{"formula": "GdTaNb3C5", "sg": "R3m", "xc": "DFT-r2SCAN", "bulk elastic modulus [GPa]": 267}
{"formula": "UHfN2", "sg": "R-3m", "xc": "DFT-r2SCAN", "site magnetic moment (max.) [μ_B]": 1.63, "Js [T]": 0.47, "magnitude of the spin polarization at the Fermi level [%]": 8, "ferromagnetic stabilization energy relative to the lowest competing magnetic order [meV per magnetic atom]": 4}
{"formula": "TlPt2Se3", "sg": "P-3m1", "xc": "DFT-HSE06", "computed direct gap Eg^dir [eV]": 0.73}
{"formula": "Mg2Ni3O5", "sg": "C2/m", "xc": "DFT-r2SCAN", "site magnetic moment (max.) [μ_B]": 1.60, "Js [T]": 0.00, "ferromagnetic stabilization energy relative to the lowest competing magnetic order [meV per magnetic atom]": -97.6}
{"formula": "Na3CoF6", "sg": "P21/c", "xc": "DFT-r2SCAN", "net magnetic moment μ [μB per atom]": 0.00}
{"formula": "TlCdI2Cl", "sg": "Cmcm", "case": "no spin", "xc": "DFT-r2SCAN", "G-modulus [GPa]": 10, "Young's modulus E [GPa]": 26}
{"formula": "tau-Ti3Co20B6", "xc": "DFT-r2SCAN", "net magnetic moment μ [μB per atom]": 0.81, "expt.": "Ti3Co20B6 (phase not stated): saturation moment per atom 0.469 μB (4.2 K, at 1.8 T)"}
{"formula": "RhOF3", "sg": "P42/mnm", "xc": "r²SCAN+rVV10", "cell volume per atom [Å³ per atom]": 11.8}
{"formula": "Ra2MnNbO6", "sg": "I4/mmm", "xc": "r²SCAN+U+rVV10", "net magnetic moment μ [μB per atom]": 0.00}
{"formula": "SrMgNiH4", "sg": "P2_13", "xc": "DFT-r2SCAN", "ρ_calc [g/cm3]": 3.57, "decomposition energy ΔEd (compound minus competing phases) [meV atom⁻¹]": -55, "cohesive energy [eV/atom]": 3.00}
{"formula": "HgTi2OTe2", "sg": "P4/mmm", "case": "double counting: fixed, kelvin: 600", "xc": "PBEsol+DMFT at 600 K with a fixed double counting, paramagnetic", "band gap of the paramagnetic state from DMFT [eV]": 0.0, "mass renormalisation factor within DMFT": 1.5, "DMFT electronic specific heat coefficient per formula unit [mJ/(mol K²)]": 12.7, "maximum single-axis long-lived local moment of the paramagnetic phase from DMFT [μ_B]": 0.3, "largest equal-time local moment along one axis in DMFT [μ_B]": 1.53}
{"formula": "RbNaTe", "sg": "P4/nmm", "xc": "DFT-r2SCAN", "high-frequency dielectric constant ε∞ (r2SCAN)": 3.85}
{"formula": "Na8Ta2S9", "sg": "P-1", "xc": "DFT-r2SCAN", "net magnetic moment μ [μB per atom]": 0.00}
{"formula": "Ca2YN2", "sg": "R-3m", "xc": "DFT-r2SCAN", "cell volume per atom [Å³ per atom]": 20.1}
{"formula": "CeNBr3", "sg": "F222", "xc": "DFT-r2SCAN", "cell volume per atom [Å³ per atom]": 47.5}
{"formula": "NiMnS2", "sg": "P-3m1", "case": "transition: Curie", "xc": "r²SCAN linear response, mean field", "linear-response mean-field estimate of the Curie point [K]": 704}
{"formula": "ZrSnSe3", "sg": "Pnma", "xc": "HSE06+D3", "computed direct gap Eg^dir [eV]": 1.02, "ρ_calc [g/cm3]": 5.88, "decomposition energy ΔEd (compound minus competing phases) [meV atom⁻¹]": 10, "expt.": "band gap 1.07 eV (orthorhombic needle-like phase, powder, diffuse reflectance)"}
{"formula": "Li4Cr2TcO7", "sg": "P-1", "xc": "r²SCAN+rVV10", "ρ_calc [g/cm3]": 4.71, "decomposition energy ΔEd (compound minus competing phases) [meV atom⁻¹]": 33, "cohesive energy [eV/atom]": 5.15}
{"formula": "TaVCo2Sb2", "sg": "I-42d", "xc": "DFT-PBE", "ρ_calc [g/cm3]": 9.49, "cohesive energy [eV/atom]": 5.02, "N(EF) [per eV per atom]": 0.92}
{"formula": "L21 Co2FeSi", "xc": "DFT-PBE", "net magnetic moment μ [μB per atom]": 1.37, "expt.": "saturation moment per atom 1.5 μB (L2_1 Heusler)"}
{"formula": "BaCu2Cl6", "sg": "P2_1", "xc": "r²SCAN+rVV10", "site magnetic moment (max.) [μ_B]": 0.58, "Js [T]": 0.00, "ferromagnetic stabilization energy relative to the lowest competing magnetic order [meV per magnetic atom]": -2}
{"formula": "B2O3 (boron oxide)", "sg": "R3", "xc": "DFT-r2SCAN", "ρ_calc [g/cm3]": 1.13, "decomposition energy ΔEd (compound minus competing phases) [meV atom⁻¹]": 44, "cohesive energy [eV/atom]": 6.68, "expt.": "B2O3 (amorphous): density 1.81 g/cm³ (quenched glass); B2O3 (phase not stated): cohesive energy 6.18 eV per atom"}
{"formula": "Mn2SeS", "sg": "R3m", "case": "transition: Néel", "xc": "r²SCAN fit to orders, Monte Carlo", "T_N from exchange constants fitted to spin-configuration energies [K]": 127}
{"formula": "Sr3Fe2O5", "sg": "Cmmm", "xc": "r²SCAN+U", "ρ_calc [g/cm3]": 5.32, "decomposition energy ΔEd (compound minus competing phases) [meV atom⁻¹]": 88}